## C4H4GaI3N2 in P-1, #2, +1.6% biaxial strain in the (001) plane
HSE12s+SOC results
computed minimum vertical band gap: 3.212 eV

## copper thiophosphate in I-42m, #121
PBEsol results
computed minimum vertical band gap: 1.069 eV

## Cl1 I2 Li3 in Imm2, #44
GW (G₀W₀@PBEsol) results
computed minimum vertical band gap: 6.296 eV

## zinc germanate in I-42d, #122, at 2.5 GPa
HSE06 results
computed minimum vertical band gap: 3.940 eV
lab value: Zn2GeO4 (R-3) at ambient pressure: band gap = 4.68 eV

## C4 Fe1 N6 in P42/mnm, #136
HSE06 results
computed minimum vertical band gap: 3.434 eV

## F6 I1 Na1 in R-3m, #166
HSE06 results
computed minimum vertical band gap: 5.024 eV
hole effective mass m_h* harmonically averaged over directions: 3.517 m0
median energy of optical transitions: 9.204 eV

## Sn2GeTe3 in C2/c
HSE06 results
computed minimum vertical band gap: 0.222 eV

## YAuTe2 in P-3m1, on the lattice of YAgTe2
HSE06 results
computed minimum vertical band gap: 1.075 eV

## Sn5SSe3Te in I4mm, +2% uniaxial strain along [001], other dimensions held
HSE06 results
computed minimum vertical band gap: 0.325 eV
strain energy: 2.409 meV/atom
uniaxial stress σ (positive in tension): 1.319 GPa

## Ca1 In2 O6 Si1 in Cc, #9, -3.6% biaxial strain in the (001) plane
r2SCAN results
computed minimum vertical band gap: 2.923 eV

## O1-nickel dioxide, -3% uniaxial strain along [0001]
HSE06+D3 results
computed minimum vertical band gap: 2.747 eV

## Cd4 Pb1 Se5 in Imm2, #44
HSE12 results
computed minimum vertical band gap: 2.425 eV

## Al1 Bi1 Se1 in Pnma, #62, on the lattice of AlBiTe
mBEEF results
computed minimum vertical band gap: 1.412 eV

## Ga4Al2PSb5 in P3m1, +2.25% uniaxial strain along [1-100]
HSE06 results
computed minimum vertical band gap: 0.262 eV

## ordered Mg0.2Cd0.4Hg0.4Te in I-4m2, #119
HSE06 results
computed minimum vertical band gap: 1.007 eV

## C4H8N2O4 in C2/m, +2.4% shear strain between [100] and [010]
r²SCAN+D3(BJ) results
computed minimum vertical band gap: 3.308 eV

## InBr2I in P63/mmc, on the lattice of TlBr2I
HSE06 results
computed minimum vertical band gap: 2.467 eV
elastic stiffness coefficient c11: 7.98 GPa
elastic stiffness coefficient c12: 5.66 GPa
elastic stiffness coefficient c13: 8.90 GPa
elastic stiffness coefficient c33: 20.56 GPa
elastic stiffness coefficient c44: 0.20 GPa

## SiC in P3m1
B1WC results
computed minimum vertical band gap: 3.905 eV
median energy of optical transitions: 8.654 eV
lab value: SiC (3C, F-43m): smallest direct gap = 6.0 eV (298 K)

## aluminum nitride in F-43m, #216, at 6 GPa
DD-PBE0 results
computed minimum vertical band gap: 6.308 eV
lab value: AlN (F-43m): smallest direct gap = 5.93 eV (film, spectroscopic ellipsometry)

## Ba1 Ca2 F1 Ga1 O4 in I4/mcm, #140, on the lattice of BaSr2GaO4F
HSE06 results
computed minimum vertical band gap: 5.305 eV

## C4H12As10S8 in P-1, at 2 GPa
GAM results
computed minimum vertical band gap: 1.540 eV

## alpha-selenium dioxide, -2.4% uniaxial strain along [100]
HSE06+D3(BJ) results
computed minimum vertical band gap: 5.222 eV
median energy of optical transitions: 8.553 eV

## Mg2 O8 Sr1 Ta2 in R3m, #160, on the lattice of SrMg2V2O8
r2SCAN results
computed minimum vertical band gap: 4.131 eV

## SbN9 in R-3
HSE06+D3 results
computed minimum vertical band gap: 3.934 eV
median energy of optical transitions: 7.105 eV